{"formula": "Zn5MgSe6", "sg": "P3m1, no. 156", "xc": "DFT-PBE", "theoretical minimum vertical band gap [eV]": 1.853}
{"formula": "Mn2Nb2TaSc", "sg": "Imm2, no. 44", "case": "under 10 GPa", "xc": "DFT-PBE", "density of states within about 0.2 eV of the Fermi energy [states/eV per atom]": 0.696}
{"formula": "zinc blende ZnS", "sg": "F-43m, no. 216", "xc": "GW (G₀W₀@PBE)", "theoretical electronic band gap [eV]": 3.15, "observed": "band gap 3.6 eV (sphalerite)"}
{"formula": "Bi2SnPb", "sg": "R3m, no. 160", "case": "under 6 GPa", "xc": "DFT (LDA)", "remark": "doubtful", "length of lattice vector c [angstrom]": 23.89}
{"formula": "1T-ferrous chloride", "sg": "P-3m1, no. 164", "xc": "vdW-DF", "total magnetic moment per atom [μB/atom]": 1.33, "observed": "FeCl2 (R-3m): saturation moment per atom 1.467 μB (single crystal, in a saturating field, 4.2 K, saturation magnetisation above the metamagnetic transition)"}
{"formula": "GaMnTi2Si3", "sg": "Cmcm, no. 63", "xc": "DFT-PBE", "max. atomic spin moment m_s [μB]": 1.870}
{"formula": "Sr3NbRu2O9", "sg": "Cmmm", "xc": "DFT (LDA)", "density of states within about 0.4 eV of the Fermi energy [states/eV per atom]": 0.471, "near-E_F spin polarization [%]": -12.42, "max. atomic spin moment m_s [μB]": 0.455}
{"formula": "zinc blende tin carbide", "case": "under 8 GPa", "xc": "DFT-PBE", "theoretical electronic band gap [eV]": 0.98}
{"formula": "VGaGe2", "sg": "P63mc, no. 186", "xc": "DFT-r2SCAN", "density of states within about 0.2 eV of the Fermi energy [states/eV per atom]": 0.540}
{"formula": "InAg", "sg": "P4/mmm, no. 123", "xc": "PW91", "atomic volume [Å³ per atom]": 21.4}
{"formula": "IrAl3", "sg": "C2/m", "xc": "DFT (LDA)", "density of states within about 0.2 eV of the Fermi energy [states/eV per atom]": 0.306}
{"formula": "ordered CdIn0.5Ga1.5O4", "sg": "R-3m, no. 166", "xc": "MACE-MPA-0 (machine-learned potential)", "C44 [GPa]": 41.87}
{"formula": "VNb4Ta3N8", "sg": "Cm, no. 8", "xc": "DFT-r2SCAN", "shortest Ta–neighbor distance in the first coordination shell [angstrom]": 2.180, "longest Ta bond length in the first coordination shell [angstrom]": 2.245}
{"formula": "Pb3Hg3Sb2WO14", "sg": "P321, no. 150", "xc": "CHGNet 0.3.0 (machine-learned potential)", "lowest optical-branch frequency at the BZ center (negative for an imaginary mode) [1/cm]": -53.50}
{"formula": "purple plague (AuAl2)", "sg": "Fm-3m, no. 225", "xc": "DFT (LDA)", "crystallographic density D_x [g/cc]": 7.897, "mean NN distance [angstrom]": 2.578, "lattice parameter a [angstrom]": 5.954, "⟨d_NN⟩ (Au site, 8-fold coordination) [angstrom]": 2.578, "observed": "density 7.71 g/cm³ (fcc, X-ray density from lattice constant), a = 6 Å (fluorite, 298 K)"}
{"formula": "ordered Cs1.5Na1.5OBr", "sg": "Fmmm, no. 69", "xc": "SevenNet-0+D3(BJ) (machine-learned potential)", "atomic volume [Å³ per atom]": 28.7}
{"formula": "MoW5N6", "sg": "P-6m2, no. 187", "case": "(0001) in-plane biaxial strain of +0.5%", "xc": "DFT-PBE", "density of states within about 0.4 eV of the Fermi energy [states/eV per atom]": 0.545, "strain energy [meV/atom]": 0.923, "direction-averaged in-plane stress σ_ip (positive for tension) [GPa]": 3.199}
{"formula": "AlScIn2O4", "sg": "P-3m1, no. 164", "xc": "DFT-HSE06", "theoretical electronic band gap [eV]": 0.00}
{"formula": "CdGeO2", "sg": "P4/nmm, no. 129", "xc": "rev-vdW-DF2", "m_e* [m0]": 0.56}
{"formula": "BiTe", "sg": "Fm-3m", "xc": "RPBE", "atomic volume [Å³ per atom]": 35.2, "observed": "volume 33.85 Å³/atom (diffraction)"}
{"formula": "defect stannite ZnIn2Se4", "sg": "I-42m", "xc": "HSE06@PBE", "theoretical electronic band gap [eV]": 1.56, "observed": "ZnIn2Se4 (I-42m): band gap 1.82 eV (film, 293 K, optical absorption)"}
{"formula": "LuYLa2O6", "sg": "P3m1, no. 156", "case": "under 1.5 GPa", "xc": "DFT-PBE", "atomic volume [Å³ per atom]": 14.7}
{"formula": "2H-silicon carbide", "sg": "P63mc, no. 186", "xc": "revPBE", "low-frequency dielectric constant": 10.6, "observed": "SiC (cubic): static permittivity 9.72 (298 K, from infrared)"}
{"formula": "NiCo2Si6", "sg": "P-3m1, no. 164", "case": "(0001) in-plane biaxial strain of -1.5%", "xc": "GFN1-xTB (tight binding)", "atomic volume [Å³ per atom]": 13.8}